Hf$_2$WOs intermetallic (space group #225) was studied in G0W0@r2SCAN, where its excited-electron lifetime at 2 eV from one-shot GW equals 13.1 fs, its G₀W₀ IMFP for 2 eV electrons equals 6.1 nm, its G₀W₀ IMFP for 5 eV electrons equals 1.2 nm, its G0W0 hole lifetime at 2 eV equals 4.3 fs and its hot-hole inelastic mean free path λ$_h$ at 2 eV from one-shot GW equals 1.1 nm.
When Ca3SnO (Pm-3m) is measured, the volume is 22.59 Å³/atom (diffraction). inverse perovskite Ca$_3$SnO was studied in r2SCAN, where its V/N equals 22.4 Å³ per atom.
Within r2SCAN, copper aluminum sulfide (Cu$_3$AlS$_4$) (space group #121) is found to have a polarised reflectance contrast ΔR at 633 nm of 9 points, an avg. imaginary dielectric constant from band-to-band transitions (800–2500 nm) of 9.6, an average C$_{abs}$/V of a small sphere in water (λ = 700–1350 nm) of 37.6 μm² per μm³ and an average C$_{abs}$/V of a small sphere in water (λ = 400–700 nm) of 8.5 μm² per μm³.
Li2VO2 (space group P-3m1) was studied in r2SCAN+U, where its density equals 3.68 g/cm^3 and its decomposition energy (negative if stable) equals 67 meV per atom.
Within r2SCAN, In$_2$AsTe (space group #166) is found to have a bulk modulus of 60 GPa.
Within r2SCAN, magnesium niobium oxide (Mg$_3$Nb$_2$O$_8$) (space group #12) is found to have a magnetic moment of 0.00 μB per atom.
strontium niobium oxide (Sr$_2$NbO$_4$) (space group #139) (wavelength: 633, thickness: 10) was studied in PBEsol, where its a* value equals 3, its CIELAB yellow-blue coordinate b* equals -6, its C* (CIE L*C*h) equals 7, its total solar absorptance of a smooth, flat surface equals 66 %, its visible light transmission (VLT) at 10 nm film thickness equals 92 % and its width of the photon-energy range with indefinite permittivity equals 0.53 eV.
NbTeOF$_7$ (space group #8) was studied in r2SCAN+rVV10, where its V/N equals 15.5 Å³ per atom.
zirconium silicate (space group #141) was studied in r2SCAN, where its theoretical direct band gap equals 5.46 eV.
the NaPrFeAlO$_6$(111) surface (space group #11) was studied in r2SCAN (remark: may be polar), where its surface energy σ equals 1.27 J/m^2.
Within r2SCAN+rVV10, Mg5OS4 (space group R-3m) is found to have a V/N of 15.7 Å³ per atom.
Within Boltzmann equation in r2SCAN+rVV10, SiTe (space group Cmc21) is found to have a fractional contribution of intermode tunnelling to κ$_{ph}$ at T = 300 K from the phonon Boltzmann equation in r2SCAN of 0.25 %, a max-to-min anisotropy ratio of the phonon thermal conductivity at 300 K from r²SCAN BTE calculations of 8.82, a lattice contribution to the thermal conductivity along the least conducting axis at 300 K, calculated by solving the BTE with the r²SCAN functional of 1.58 W/m-K, a mean phonon Γ/ω at 300 K (r2SCAN BTE) of 0.77 %, an orientation-averaged phonon thermal conductivity at 300 K from r²SCAN Boltzmann transport calculations of 9.58 W/m-K and a mean phonon thermal conductivity κ$_{ph}$ at 300 K and 20 nm grain size calculated using r2SCAN with van der Waals corrections of 3.79 W/m-K.
The (021) surface of Bi$_{14}$O$_{20}$(SO$_4$) (space group #8) was studied in r2SCAN, where its surface energy σ equals 0.26 J/m^2.
Within HSE06, OsBeGe (space group I4mm) is found to have a theoretical E$_g$ of 0.96 eV.
the YInSiO$_4$(010) surface (space group #62) was studied in r2SCAN, where its ionisation energy equals 5.36 eV.
Within HSE06, Sr$_2$Pb intermetallic (space group #62) is found to have a theoretical direct band gap of 0.22 eV, a density of 5.38 g/cm^3 and a decomposition energy (negative if stable) of -69 meV per atom.